Simulation summary

## ScAsSe2S (No. 11)
r²SCAN+rVV10 results
V/N: 23.6 Å³ per atom

## ordered AgHg0.75Zn0.25AuO4 (No. 81)
r²SCAN+rVV10 results
V/N: 12.5 Å³ per atom

## ordered K2.5Na0.5Ni2O4 (No. 38)
r²SCAN+U results
V/N: 15.7 Å³ per atom

## Gd2CuTiO6 (No. 11)
r²SCAN+U results
V/N: 11.7 Å³ per atom

## Mg3MoO2N2 (P63/mmc)
r2SCAN results
V/N: 9.4 Å³ per atom

## cubic perovskite ScRh3B
r2SCAN results
V/N: 13.7 Å³ per atom
expt.: volume = 13.56 Å³/atom (diffraction)

## Sr2Bi2ZnTi3O12 (No. 8)
r2SCAN results
V/N: 13.4 Å³ per atom

## K3Ba4AgZr4Nb4O24 (No. 215)
r2SCAN results
V/N: 13.8 Å³ per atom

## Pb2Sb2Si2O9 (No. 14)
r2SCAN results
V/N: 17.8 Å³ per atom

## LuCuZn2Te4 (R3m)
r²SCAN+rVV10 results
V/N: 28.1 Å³ per atom

## TlBa2BiTi4O12 (Amm2)
r2SCAN results
V/N: 13.6 Å³ per atom

## CaRe4Si2 (No. 65)
r2SCAN results
V/N: 16.9 Å³ per atom

## Li4CuAgSb2 (No. 115)
r2SCAN results
V/N: 16.8 Å³ per atom

## In4Al2S9 (P63cm)
r²SCAN+rVV10 results
V/N: 21.0 Å³ per atom

## K2PrSbS4 (No. 4)
r²SCAN+rVV10 results
V/N: 27.4 Å³ per atom

## KZn2ScO4 (No. 166)
r2SCAN results
V/N: 12.7 Å³ per atom